Simulation summary

With DFT (PBEsol), we obtain for antifluorite Na2S an arithmetic mean of the Voigt and Reuss shear moduli of 18.32 GPa, a Young's modulus (Voigt–Reuss–Hill average) of 45.52 GPa, an elastic stiffness coefficient c11 of 55.27 GPa, an elastic stiffness coefficient c12 of 16.56 GPa and an elastic stiffness coefficient c44 of 17.66 GPa. In the lab, it shows a C11 of 81.4 GPa (antifluorite), a C12 of 33.4 GPa (antifluorite) and a C44 of 21.3 GPa (antifluorite).

With DFT (PBEsol), we obtain for MgCdSe2 (R3m) an arithmetic mean of the Voigt and Reuss shear moduli of 15.11 GPa, a Young's modulus (Voigt–Reuss–Hill average) of 41.17 GPa, an elastic stiffness coefficient c11 of 75.74 GPa, an elastic stiffness coefficient c12 of 40.34 GPa and an elastic stiffness coefficient c13 of 34.81 GPa.

With PET-MAD-S 1.6 (machine-learned potential), we obtain for NbVCN (P3m1, #156) an arithmetic mean of the Voigt and Reuss shear moduli of 171.9 GPa, a Young's modulus (Voigt–Reuss–Hill average) of 424.6 GPa, an elastic stiffness coefficient c11 of 530.0 GPa, an elastic stiffness coefficient c12 of 197.3 GPa, an elastic stiffness coefficient c13 of 80.88 GPa and an elastic stiffness coefficient c33 of 624.9 GPa.

Calculations on chalcopyrite AlAgTe2 with PET-OMAD-S (machine-learned potential) yield an arithmetic mean of the Voigt and Reuss shear moduli of 16.30 GPa, a Young's modulus (Voigt–Reuss–Hill average) of 43.89 GPa, an elastic stiffness coefficient c11 of 62.76 GPa, an elastic stiffness coefficient c12 of 40.91 GPa, an elastic stiffness coefficient c13 of 40.56 GPa and an elastic stiffness coefficient c33 of 58.17 GPa.

With PET-OMAD-S (machine-learned potential), we obtain for AlTi3B (Pm-3m, #221) an arithmetic mean of the Voigt and Reuss shear moduli of 85.92 GPa, a Young's modulus (Voigt–Reuss–Hill average) of 211.2 GPa, an elastic stiffness coefficient c11 of 293.5 GPa, an elastic stiffness coefficient c12 of 48.09 GPa, an elastic stiffness coefficient c44 of 67.46 GPa and a ν (Hill average) of 0.229.

With DFT (PBEsol), we obtain for MoCaO4 (I41/amd, #141) an arithmetic mean of the Voigt and Reuss shear moduli of 27.59 GPa, a Young's modulus (Voigt–Reuss–Hill average) of 74.03 GPa, an elastic stiffness coefficient c11 of 146.6 GPa, an elastic stiffness coefficient c12 of 34.42 GPa and an elastic stiffness coefficient c13 of 46.54 GPa. Experimentally, MoCaO4 (I41/a) has a shear modulus of 39.84 GPa (293 K, Hill average from single-crystal elastic constants) and a Young's modulus of 103 GPa.

With PET-OMAD-S (machine-learned potential), we obtain for NbTa (Pm-3m, #221) an arithmetic mean of the Voigt and Reuss shear moduli of 20.14 GPa, a Young's modulus (Voigt–Reuss–Hill average) of 57.98 GPa, a highest phonon frequency at q = 0 for the cell used in the calculation of 196.1 1/cm, a mixing enthalpy (reference states: Nb and Ta, both in space group Im-3m) of 2.624 meV atom⁻¹, a ν (Hill average) of 0.440 and a polycrystalline longitudinal elastic wave velocity vl of 3.800 km s⁻¹.

Calculations on InAuPdSb (P3m1, #156) with PET-OMAD-S (machine-learned potential) yield an arithmetic mean of the Voigt and Reuss shear moduli of 24.99 GPa, a Young's modulus (Voigt–Reuss–Hill average) of 69.11 GPa, an elastic stiffness coefficient c11 of 115.8 GPa, an elastic stiffness coefficient c12 of 89.89 GPa, an elastic stiffness coefficient c13 of 77.65 GPa and an elastic stiffness coefficient c33 of 169.9 GPa.

Calculations on TiTaNbC3 (I4mm) with PET-OMAD-S (machine-learned potential) yield an arithmetic mean of the Voigt and Reuss shear moduli of 162.0 GPa, a Young's modulus (Voigt–Reuss–Hill average) of 406.4 GPa, an elastic stiffness coefficient c11 of 487.3 GPa, an elastic stiffness coefficient c12 of 228.5 GPa, an elastic stiffness coefficient c13 of 119.4 GPa and an elastic stiffness coefficient c33 of 575.1 GPa.

Calculations on alpha-BeSO4 with DFT (PBEsol) yield an arithmetic mean of the Voigt and Reuss shear moduli of 33.32 GPa, a Young's modulus (Voigt–Reuss–Hill average) of 74.03 GPa, an elastic stiffness coefficient c11 of 80.99 GPa, an elastic stiffness coefficient c12 of -22.34 GPa and an elastic stiffness coefficient c13 of 24.92 GPa.

With DFT (PBEsol), we obtain for Hf4C3N (Pm-3m, #221) an arithmetic mean of the Voigt and Reuss shear moduli of 207.2 GPa, a Young's modulus (Voigt–Reuss–Hill average) of 493.4 GPa, a highest phonon frequency at q = 0 for the cell used in the calculation of 594.9 1/cm, a ΔH_mix relative to HfC (Fm-3m) and HfN (Fm-3m) of -50.40 meV atom⁻¹, a ν (Hill average) of 0.191 and a polycrystalline longitudinal elastic wave velocity vl of 6.402 km s⁻¹.

With DFT (PBEsol), we obtain for wurtzite ZnO (biaxial ε∥ = -1%, (0001) plane) an arithmetic mean of the Voigt and Reuss shear moduli of 38.59 GPa, a Young's modulus (Voigt–Reuss–Hill average) of 106.8 GPa, an elastic stiffness coefficient c11 of 204.7 GPa, an elastic stiffness coefficient c12 of 130.9 GPa and an elastic stiffness coefficient c13 of 118.1 GPa. Experimentally, unstrained ZnO (P63mc) has a shear modulus of 45.6 GPa (polycrystal, 298 K), a Young's modulus of 122 GPa (single crystal) and a C11 of 209.7 GPa (single crystal, 300 K). Experimentally, unstrained ZnO (wurtzite, P63mc) has a C12 of 121 GPa. Experimentally, unstrained ZnO (zincite, P63mc) has a C13 of 105.1 GPa (single crystal, 298 K).

With DFT (PBE), we obtain for rock salt RbBr (external pressure of 1.5 GPa) an arithmetic mean of the Voigt and Reuss shear moduli of 7.44 GPa, a Young's modulus (Voigt–Reuss–Hill average) of 19.73 GPa, an elastic stiffness coefficient c11 of 44.84 GPa, an elastic stiffness coefficient c12 of 6.02 GPa and an elastic stiffness coefficient c44 of 3.40 GPa. In the lab, RbBr (Fm-3m) at ambient pressure shows a shear modulus of 6.5 GPa (298 K, Hill average of single-crystal elastic constants, ultrasonic), a Young's modulus of 17 GPa (polycrystal, 298 K), a C11 of 32.57 GPa (single crystal, 260 K), a C12 of 4.73 GPa (single crystal, 220 K) and a C44 of 3.84 GPa (300 K).

With DFT (PBEsol), we obtain for rock salt SrSe (Fm-3m, #225) an arithmetic mean of the Voigt and Reuss shear moduli of 29.25 GPa, a Young's modulus (Voigt–Reuss–Hill average) of 72.27 GPa, an elastic stiffness coefficient c11 of 106.8 GPa, an elastic stiffness coefficient c12 of 14.82 GPa and an elastic stiffness coefficient c44 of 21.42 GPa.

Calculations on TiWRuC (P-6m2) with PET-MAD-S 1.6 (machine-learned potential) yield an arithmetic mean of the Voigt and Reuss shear moduli of 103.4 GPa, a Young's modulus (Voigt–Reuss–Hill average) of 273.2 GPa, an elastic stiffness coefficient c11 of 426.9 GPa, an elastic stiffness coefficient c12 of 136.0 GPa, an elastic stiffness coefficient c13 of 173.5 GPa and an elastic stiffness coefficient c33 of 470.8 GPa.

Calculations on HgMgS2 (P-4m2, #115) with PET-OMat-S (machine-learned potential) yield an arithmetic mean of the Voigt and Reuss shear moduli of 17.53 GPa, a Young's modulus (Voigt–Reuss–Hill average) of 47.31 GPa, an elastic stiffness coefficient c11 of 82.51 GPa, an elastic stiffness coefficient c12 of 31.10 GPa, an elastic stiffness coefficient c13 of 45.55 GPa and an elastic stiffness coefficient c33 of 61.72 GPa.

Calculations on CdTe (Cmc21, #36) with PET-OMAD-S (machine-learned potential) yield an arithmetic mean of the Voigt and Reuss shear moduli of 13.02 GPa, a Young's modulus (Voigt–Reuss–Hill average) of 35.27 GPa, a ν (Hill average) of 0.355, a polycrystalline longitudinal elastic wave velocity vl of 3.152 km s⁻¹, a speed of sound (shear waves, polycrystal) of 1.496 km s⁻¹ and a θD from elastic constants of 154.3 K. In experiments on CdTe (F-43m), the shear modulus is 14.2 GPa, the Young's modulus is 36.5 GPa and the Debye temperature is 162.7 K (single crystal, from elastic constants). In experiments on CdTe (zincblende, F-43m), the Poisson's ratio is 0.41, the longitudinal speed of sound is 3.4 km/s (300 K) and the transverse speed of sound is 1.7 km/s (300 K).

With PET-OMAD-S (machine-learned potential), we obtain for Al3Cu (I4/mmm, #139) an arithmetic mean of the Voigt and Reuss shear moduli of 27.37 GPa, a Young's modulus (Voigt–Reuss–Hill average) of 74.50 GPa, an elastic stiffness coefficient c11 of 130.1 GPa, an elastic stiffness coefficient c12 of 77.65 GPa, an elastic stiffness coefficient c13 of 59.27 GPa and an elastic stiffness coefficient c33 of 151.7 GPa.

With PET-OMAD-S (machine-learned potential), we obtain for xenotime YPO4 (I41/amd, #141) an arithmetic mean of the Voigt and Reuss shear moduli of 65.41 GPa, a Young's modulus (Voigt–Reuss–Hill average) of 170.3 GPa, an elastic stiffness coefficient c11 of 262.5 GPa, an elastic stiffness coefficient c12 of 32.74 GPa, an elastic stiffness coefficient c13 of 94.22 GPa and an elastic stiffness coefficient c33 of 357.0 GPa.

Calculations on vacancy-ordered double perovskite Rb2TeBr6 with DFT (PBEsol) yield an arithmetic mean of the Voigt and Reuss shear moduli of 6.51 GPa, a Young's modulus (Voigt–Reuss–Hill average) of 16.71 GPa, an elastic stiffness coefficient c11 of 19.30 GPa, an elastic stiffness coefficient c12 of 9.63 GPa and an elastic stiffness coefficient c44 of 7.95 GPa.

Calculations on Rh (Fm-3m) (at 20 GPa) with PET-OMAD-S (machine-learned potential) yield an arithmetic mean of the Voigt and Reuss shear moduli of 225.7 GPa, a Young's modulus (Voigt–Reuss–Hill average) of 570.0 GPa, an elastic stiffness coefficient c11 of 633.8 GPa, an elastic stiffness coefficient c12 of 283.5 GPa, an elastic stiffness coefficient c44 of 267.5 GPa and a ν (Hill average) of 0.263. In the lab, Rh (Fm-3m) at ambient pressure shows a Young's modulus of 378 GPa, a C11 of 412.6 GPa (single crystal, 300 K), a C12 of 194 GPa (single crystal) and a C44 of 184 GPa (single crystal). In the lab, Rh (fcc, Fm-3m) at ambient pressure shows a shear modulus of 147 GPa (298 K, annealed) and a Poisson's ratio of 0.26 (298 K, annealed).

With PET-OMat-S (machine-learned potential), we obtain for TaRuN (P4/nmm) an arithmetic mean of the Voigt and Reuss shear moduli of 161.2 GPa, a Young's modulus (Voigt–Reuss–Hill average) of 407.0 GPa, an elastic stiffness coefficient c11 of 493.2 GPa, an elastic stiffness coefficient c12 of 244.8 GPa, an elastic stiffness coefficient c13 of 158.9 GPa and an elastic stiffness coefficient c33 of 465.7 GPa.

With DFT (PBEsol), we obtain for BaH2 (Fm-3m) an arithmetic mean of the Voigt and Reuss shear moduli of 17.77 GPa, a Young's modulus (Voigt–Reuss–Hill average) of 44.67 GPa, an elastic stiffness coefficient c11 of 50.84 GPa, an elastic stiffness coefficient c12 of 20.56 GPa and an elastic stiffness coefficient c44 of 19.77 GPa.

Calculations on rock-salt LaP (Fm-3m) with r2SCAN meta-GGA yield an arithmetic mean of the Voigt and Reuss shear moduli of 47.70 GPa, a Young's modulus (Voigt–Reuss–Hill average) of 118.4 GPa, an elastic stiffness coefficient c11 of 168.9 GPa, an elastic stiffness coefficient c12 of 29.95 GPa, an elastic stiffness coefficient c44 of 36.94 GPa and a ν (Hill average) of 0.241.

Calculations on CaLi2GeO4 (I-42m, #121) with DFT (PBEsol) yield an arithmetic mean of the Voigt and Reuss shear moduli of 47.30 GPa, a Young's modulus (Voigt–Reuss–Hill average) of 120.5 GPa, an elastic stiffness coefficient c11 of 217.2 GPa, an elastic stiffness coefficient c12 of 50.97 GPa and an elastic stiffness coefficient c13 of 64.92 GPa.

Calculations on 3C-SiC (external pressure of 4 GPa) with DFT (PBE) yield an arithmetic mean of the Voigt and Reuss shear moduli of 190.7 GPa, a Young's modulus (Voigt–Reuss–Hill average) of 447.3 GPa, an elastic stiffness coefficient c11 of 399.6 GPa, an elastic stiffness coefficient c12 of 142.2 GPa and an elastic stiffness coefficient c44 of 248.2 GPa. In experiments on SiC (cubic, F-43m) at ambient pressure, the C11 is 390 GPa. In experiments on SiC (zinc blende (3C, beta), F-43m) at ambient pressure, the C44 is 256 GPa (quoted earlier experiment). In experiments on SiC (β, F-43m) at ambient pressure, the shear modulus is 186 GPa, the Young's modulus is 466 GPa (CVD material, approximate value) and the C12 is 142 GPa (single crystal, 298 K).

With DFT (PBEsol), we obtain for rutile GeO2 (P42/mnm, #136) an arithmetic mean of the Voigt and Reuss shear moduli of 132.4 GPa, a Young's modulus (Voigt–Reuss–Hill average) of 333.2 GPa, an elastic stiffness coefficient c11 of 290.9 GPa, an elastic stiffness coefficient c12 of 172.3 GPa and an elastic stiffness coefficient c13 of 166.7 GPa. When it is measured, the shear modulus is 150 GPa (tetragonal), the Young's modulus is 378 GPa (tetragonal, isotropic average), the C11 is 337.2 GPa (rutile structure, 298 K), the C12 is 188.2 GPa (rutile structure, 298 K) and the C13 is 187.4 GPa (rutile structure, 298 K).